DFT results

[MACE-MPA-0 (machine-learned potential)] CeCuOSe (space group P4/nmm): C44 = 21.52 GPa, Voigt-Reuss-Hill Poisson ratio ν_VRH = 0.315, aggregate compressional wave velocity VP = 3.991 km s⁻¹, transverse elastic wave velocity in the polycrystal = 2.073 km s⁻¹, θD from elastic constants = 265.9 K
[PBEsol] LaPtGe2As (space group I4mm): C33 = 145.5 GPa, C44 = 29.14 GPa, Voigt-Reuss-Hill Poisson ratio ν_VRH = 0.348, aggregate compressional wave velocity VP = 4.083 km s⁻¹, transverse elastic wave velocity in the polycrystal = 1.973 km s⁻¹, θD from elastic constants = 243.1 K
[r2SCAN] Pd2AgSn (space group P4/mmm): ΔEf = -0.29 eV per atom
[r2SCAN] ZrTi3N2 (space group Imma), at 8 GPa: DOS near EF (about ±0.4 eV) = 0.470 states/eV per atom
[LDA] SrCa3Pt (space group Pm-3m): DOS near EF (about ±0.2 eV) = 0.636 states/eV per atom
[AM05] TiNbMoIr (space group F-43m): average volume per atom = 15.4 A^3/atom
[PBEsol] TiIrPt (space group P63/mmc): DOS near EF (about ±0.2 eV) = 0.599 states/eV per atom, Voigt–Reuss–Hill shear modulus = 101.8 GPa, E_Hill = 270.9 GPa, C11 = 437.4 GPa, C12 = 238.9 GPa, C13 = 135.7 GPa
[vdW-DF-cx] In4GaP2Sb3 (space group R3m), +2.4% biaxial strain in the (0001) plane: elastic strain energy = 10.51 meV/atom, average in-plane stress (σxx + σyy)/2 (tensile > 0) = 2.195 GPa
[r2SCAN] AgTl2TaO4 (space group Cm): average electron effective mass = 0.65 m0
[r2SCAN+rVV10] ScIrPtSn (space group I-4m2): ΔEf = -0.87 eV per atom
[PET-MAD-S 1.6+D3(BJ) (machine-learned potential)] α-As2Te3 (space group C2/m), -2% biaxial strain in the (001) plane: elastic strain energy = 3.613 meV/atom, average in-plane stress (σxx + σyy)/2 (tensile > 0) = -1.041 GPa
[rVV10] TiSn3S5Se3 (space group P3m1) (remark: doubtful: the gap is so narrow that the bands may be inverted): hole effective mass (harmonic mean over directions) = 0.314 m0
[HSE06] Hf2CuPdAl2 (space group C2/m): ΔEf = -0.55 eV per atom
[rVV10] PdGeS2Se (space group C2/m): Voigt–Reuss–Hill shear modulus = 11.92 GPa, E_Hill = 31.56 GPa, highest Γ-point phonon frequency of the simulation cell = 382.4 cm⁻¹, Voigt-Reuss-Hill Poisson ratio ν_VRH = 0.323
[HSE06] Ag2SiSe3 (space group P21/c), -3.6% uniaxial strain along [010]: frequency of the lowest Γ-point optical mode (negative values denote imaginary frequencies) = 17.04 cm⁻¹
[PBEsol] CdScS2 (space group R-3m): computed VBM–CBM gap = 0.00 eV
[PBEsol] CdGaSbTe (space group R3m), +2.25% biaxial strain in the (0001) plane, other dimensions held: elastic strain energy = 9.178 meV/atom, average in-plane stress (σxx + σyy)/2 (tensile > 0) = 2.124 GPa
[PBEsol] Zn3TaVO8 (space group Cmc21): aggregate compressional wave velocity VP = 5.301 km s⁻¹, transverse elastic wave velocity in the polycrystal = 2.583 km s⁻¹, θD from elastic constants = 381.9 K
[optPBE-vdW] BaPtPb3 (space group I4mm): ΔEf = -0.47 eV per atom
[SevenNet-l3i5 (machine-learned potential)] Ag3Zn (space group P63/mmc): average volume per atom = 17.1 A^3/atom
[LDA] ZrMo2SiC4 (space group P3m1) (remark: doubtful: it includes the strain energy of another functional's geometry): ΔEf = 0.14 eV per atom
[GW (G0W0@HSE06)] NbRhSn half-Heusler, under uniaxial strain of +1.5% in the [111] direction: computed VBM–CBM gap = 1.01 eV
[MS-B86bl] AuZn4 (space group I4/mmm): average volume per atom = 15.0 A^3/atom
[PBEsol] B19 MoIr, (001) plane strained biaxially by -1%: a-axis lattice constant = 4.365 Å, b-axis lattice constant = 2.718 Å, unit cell dimension c = 4.828 Å, D_calc = 16.71 g/cc, mean NN distance = 2.680 Å, shortest Ir–neighbor distance in the first coordination shell = 2.680 Å; vs experimental value: MoIr (Pmma): a = 4.429, b = 2.752, c = 4.804 Å (polycrystal, X-ray powder diffraction, on the paper's own axes)